First-principles data

Th3AsN3 (space group R-3) | r2SCAN | B0 105 GPa
BaCdS2 (space group Pnma), (001) slab | r2SCAN+rVV10 | surface formation energy 0.69 J m-2
3R-AgScO2 | r2SCAN+rVV10 | atomic volume 13.6 Å^3/atom
TiFeAs (space group Pnma) | r2SCAN | B0 147 GPa
Be2GeSiN4 (space group I-4), (102) slab | r2SCAN (remark: may be polar) | surface formation energy 2.66 J m-2
Na2PdS2 (space group Cmc2_1) | a photovoltaic cell's simulation (drift-diffusion, with HSE06's gap and AMSET on r2SCAN's bands) | monochromatic cell efficiency η at 405 nm 44.7 % | PV cell fill factor under monochromatic laser light at 405 nm 87 % | short-circuit responsivity under a 405 nm laser 322 mA/W | open-circuit voltage under 405 nm laser illumination 1.59 V
CaBi2O6 (space group P-31m) | r2SCAN | atomic volume 14.7 Å^3/atom
Ti8O13 (space group R-3) | r2SCAN+U | atomic volume 12.1 Å^3/atom
M'-YTaO4 (space group P2/c) | HSE06 | theoretical electronic band gap 5.70 eV [experiment: optical gap = 5.1 eV (at an unstated temperature, from absorption and luminescence, on a powder)]
ZrMn6Ga2Sn4 (space group P6/mmm) | r2SCAN | atomic volume 18.0 Å^3/atom
K2Ga3 (space group I4/mmm), (101) surface | r2SCAN | surface formation energy 0.32 J m-2
Co2TiGe (space group Fm-3m) | r2SCAN (remark: not an altermagnet) | degree of spin polarisation of a current flowing in the best direction 0.00 % | maximum altermagnetic spin splitting 0.00 eV | average altermagnetic (AM) splitting of opposite-spin bands 0.000 eV
KNiPO4 (space group Pna21) | r2SCAN+U | ρ_calc 3.26 g/cm^3 | formation energy with respect to competing phases 28 meV atom⁻¹
Hg3Te2Br2 (space group I2_13) | G0W0 from HSE06 | min. Eg^dir (G0W0, HSE06 start) 3.30 eV | excess of the smallest direct quasiparticle bandgap over the fundamental one in one-shot GW from HSE06 0.10 eV [experiment: band gap = 2.7 eV (cubic)]
Sr2(CN2)Cl2 (space group C2/m) | HSE06 | theoretical electronic band gap 5.46 eV
Mg2Sn (space group P-62m), (11-21) surface | r2SCAN | surface formation energy 0.61 J m-2
K3NS2O6·H2O (space group P-1) | HSE06 | theoretical direct gap Eg^dir 6.62 eV
Ni2Co(PO4)2 (space group P21) | r2SCAN+U | theoretical direct gap Eg^dir 3.68 eV
Cd3Te2S (space group Imm2) | r2SCAN+rVV10 | E_f -0.59 eV per atom
Sc2CdH2 (space group I4/mmm) | r2SCAN | theoretical electronic band gap 0.00 eV
MoZn3 (space group Pm-3m) | r2SCAN | ρ_calc 8.66 g/cm^3 | formation energy with respect to competing phases -42 meV atom⁻¹ | cohesive energy of the solid 2.59 eV per atom | total DOS at the Fermi energy 0.21 per eV per atom
(C4H6O4)(CH4ON2) (space group C2/c) | diffusion Monte Carlo on cohesion (with LDA's fixed nodes, against r2SCAN+rVV10) | DMC correction to the cohesive energy -0.02 eV per atom
SrPr2Si2S8 (space group Cc) | r2SCAN | r2SCAN-calculated ε_inf 4.97
C14 Laves phase ScTc2 (space group P63/mmc), (10-11) surface | r2SCAN | work function φ 3.41 eV